Calculated properties

| Formula | Symmetry | System | measured | Functional | Remark | Result |
|---|---|---|---|---|---|---|
| Bi$_2$Sn$_2$BaSb$_2$ | No. 166 | - | - | r²SCAN with spin-orbit coupling | - | r²SCAN bandgap E$_g$ with SOC 0.03 eV; r2SCAN topological gap 0.03 eV |
| RbHClF | No. 31 | - | - | DFT (r2SCAN) | without LO-TO splitting | ω$_{max}$(Γ) 2758 cm^-1 |
| TiZrPb$_2$O$_6$ | No. 160 | - | - | DD-r²SCANH with spin-orbit coupling | - | calculated bandgap 4.1 eV |
| Ti$_3$P$_2$H$_2$ | No. 166 | - | - | DFT (r2SCAN) | - | V/N 12 Å^3/atom |
| LuOBr | P4/nmm | - | - | r²SCAN+rVV10 | - | theoretical density 7.74 g/cm³; energy above the convex hull of competing phases 13 meV atom⁻¹; E$_{coh}$ per atom 6.15 eV per atom |
| Hg$_8$Sb$_3$O$_4$F$_{15}$ | No. 1 | - | - | hybrid DFT (HSE06) | - | calculated bandgap 3.4 eV |
| TlNaCs$_2$F$_6$ | No. 166 | - | - | DFT (r2SCAN) | - | V/N 19 Å^3/atom |
| ilmenite-type ZnSiO3 | R-3 | - | - | DFT (r2SCAN) | - | relative coherence contribution to the lattice thermal conductivity at 300 K (BTE, r2SCAN) 4 %; κ$_L$,max/κ$_L$,min at 300 K (r2SCAN, BTE) 1.72; minimum over directions of the lattice thermal conductivity κ$_l$ at 300 K from r2SCAN Boltzmann transport 8.51 W/mK; mean fractional phonon linewidth ⟨Γ/ω⟩ at T = 300 K from r²SCAN 1.4 %; maximum directional lattice thermal conductivity at 300 K from the Boltzmann transport equation with r2SCAN 14.67 W/mK; κ-weighted median phonon MFP (r2SCAN, BTE, 300 K) 46.7 nm |
| rhombohedral CsGeBr$_3$ | No. 160 | - | - | r²SCAN+rVV10 | - | bulk modulus 14 GPa |
| SnBeK$_2$S$_4$ | No. 121 | - | - | r²SCAN+rVV10 | - | calculated bandgap 2.8 eV |
| PbBaCl$_2$F$_2$ | No. 99 | - | - | r²SCAN+rVV10 | - | highest Γ-point phonon frequency without LO–TO splitting 296 cm^-1; frequency of the most intense Raman mode in the 120–400 cm⁻¹ range 169 cm^-1; differential Raman cross-section per unit volume of the most intense peak between 120 and 400 cm⁻¹ 57.4 10⁻⁹ per cm and steradian; total Raman scattering efficiency in the 120–400 cm⁻¹ range (excluding LO modes) 151.2 10⁻⁹ per cm and steradian; peak area of the strongest Raman mode in the 120–400 cm⁻¹ region normalized to the area of the entire spectrum 28 % |
| P4O7 | P1 | - | P4O7 (P21/c): volume 15.12 Å³/atom (diffraction) | hybrid DFT (HSE06) | - | V/N 17 Å^3/atom |
| IrTlO$_4$ | No. 10 | - | - | vdW-DF3-opt2 | - | net magnetization 0.0 μ_B/atom |
| AgAuBr4 | I4/mcm | - | - | r²SCAN+rVV10 | - | V/N 27 Å^3/atom |
| SrMgTaN3 | Cc | - | - | r²SCAN, of the electrons alone, at long wavelengths | - | refraction index 2.219; birefringence 0.071 |
| NbAlO$_3$ | No. 187 | temperature: 300, grain: 20 | - | DFT (r2SCAN) | - | maximum directional lattice thermal conductivity at 300 K from the Boltzmann transport equation with r2SCAN 50.13 W/mK; minimum over directions of the lattice thermal conductivity κ$_l$ at 300 K from r2SCAN Boltzmann transport 27.82 W/mK; κ$_L$,max/κ$_L$,min at 300 K (r2SCAN, BTE) 1.80; isotope-pure κ$_{ph}$ at T = 300 K, averaged over directions (BTE, r2SCAN) 42.74 W/mK; r2SCAN BTE mode-averaged phonon linewidth normalized by frequency at 300 K 1.3 %; relative coherence contribution to the lattice thermal conductivity at 300 K (BTE, r2SCAN) 0.0 % |